First-principles data

crystal & space group & system & method & remark & result & observed \\
\hline
rhombohedral OsRbF$_{6}$ & #166 & - & PBEsol & - & volume 17 Å³ per atom & - \\
tetragonal LiAlS$_{2}$ (lithium aluminum disulfide) & #122 & - & EV93 & - & theoretical smallest direct gap 4.284 eV & - \\
monoclinic ZnPbSeTe & #9 & - & PBEsol & - & volume 28 Å³ per atom & - \\
monoclinic Ca$_{4}$TeSI$_{2}$ & #10 & - & PBEsol & - & formation energy -1.6 eV per atom & - \\
orthorhombic TiZrGe$_{2}$O$_{8}$ & #71 & - & HSE06 & - & theoretical band gap 3.1 eV & - \\
zinc-blende GaAs & F-43m & +6.75% shear strain between [001] and [110] & PET-OMAD-S (machine-learned potential) & without LO-TO splitting & highest zone-center phonon 264 cm⁻¹ & unstrained GaAs (F-43m): highest zone-centre phonon 269.1 cm⁻¹ (polycrystal, 295 K, micro-Raman) \\
In2Ga2PSbN2 & Pm & - & PBEsol & - & transverse speed of sound in a polycrystal 2.348 km/s; elastic Debye temperature 293.7 K & - \\
orthorhombic NbO$_{2}$At & #63 & - & r2SCAN+D3(BJ) & - & density of states within about 0.2 eV of the Fermi level 0.069 states/eV per atom & - \\
tetragonal AlScN$_{2}$ & #115 & -2% (001) biaxial strain & WC & - & energy relative to the unstrained cell 5.675 meV/atom; mean in-plane stress, positive in tension -3.858 GPa & - \\
monoclinic Y$_{3}$BiSe$_{6}$ & #6 & - & rVV10 & - & theoretical smallest direct gap 1.439 eV & - \\
VSb2 & I4/mcm & - & LDA & without LO-TO splitting & highest zone-center phonon 237 cm⁻¹ & - \\
rhombohedral Ga$_{3}$Sr & #166 & - & vdW-DF-cx & without LO-TO splitting & highest zone-center phonon 205 cm⁻¹ & - \\
zinc-blende SiGe & #216 & - & RPA@r2SCAN & - & formation energy 0.0 eV per atom & - \\
yuanjiangite (SnAu) & - & -1% axial strain in the [0001] direction & HSE06 & - & theoretical band gap 0.0 eV & unstrained SnAu (B8_1, P63/mmc): band gap 0 eV (a metal, no gap) \\
orthorhombic AgMgAsO$_{4}$ & #63 & - & PET-OMat-S (machine-learned potential) & - & bulk modulus 94 GPa & - \\
tetragonal CuAgSb & #129 & - & HSE12 & - & density of states within about 0.4 eV of the Fermi level 0.239 states/eV per atom & - \\
rhombohedral LaInO$_{3}$ (lanthanum indate) & #167 & - & r2SCAN & - & mean electronic relative permittivity 4.495; long-wavelength refractive index (mean over directions) 2.120; birefringence (extraordinary less ordinary index) -0.117 & - \\
SiTe & Cmc21 & -3% biaxial strain in the (010) plane, other dimensions held & HSE06+D3(BJ) & - & lowest optical phonon at the zone centre (negative if imaginary) 67.37 cm⁻¹ & - \\
cubic AuPdYMg & #216 & - & SevenNet-l3i5 (machine-learned potential) & - & shear modulus (Hill average) 4.36 GPa; Young's modulus (Hill average) 12.85 GPa; elastic constant C11 98.59 GPa; elastic constant C12 75.30 GPa; elastic constant C44 1.93 GPa; Poisson's ratio (Hill average) 0.474 & - \\
orthorhombic InCa$_{2}$PN$_{4}$ & #31 & - & HSE06 & - & theoretical band gap 2.1 eV & - \\
Pd4ZnGaP & P4/mmm & - & HSE06 & - & volume 15 Å³ per atom & - \\
rhombohedral Zn$_{2}$CdMgO$_{4}$ & #160 & - & PBEsol & without LO-TO splitting & highest zone-center phonon 583 cm⁻¹ & - \\
Mo3As2P & R32 & - & PBEsol & - & density of states within about 0.4 eV of the Fermi level 0.454 states/eV per atom; shear modulus (Hill average) 122.0 GPa; Young's modulus (Hill average) 307.3 GPa; highest zone-centre vibration of the computed cell 362.3 cm⁻¹; energy of mixing from MoP and MoAs in the P-6m2 structure 17.09 meV/atom; Poisson's ratio (Hill average) 0.260 & - \\
tetragonal Ta$_{4}$BN & #119 & - & r2SCAN & - & resistivity times mean free path, ρλ (along c) 29.87 10⁻¹⁶ Ω m² & - \\